{"compound": "Ba₂AgSbO₆", "space_group": "I4/m", "system": "uniaxially strained by -1.2% along [001]", "method": "HSE06", "mean atomic volume [Å3/atom]": 14}
{"compound": "CoPtIr₂Si₄", "space_group": "Pm", "method": "vdW-DF-cx", "mean atomic volume [Å3/atom]": 14}
{"compound": "Sc₄AgCu₂Zn", "space_group": "R-3m", "method": "r2SCAN", "mean atomic volume [Å3/atom]": 18}
{"compound": "Li₃VO₄", "space_group": "I-43m", "method": "r2SCAN+SOC", "mean atomic volume [Å3/atom]": 8, "measured": "Li3VO4 (Pmn21): volume = 10.65 Å³/atom (diffraction)"}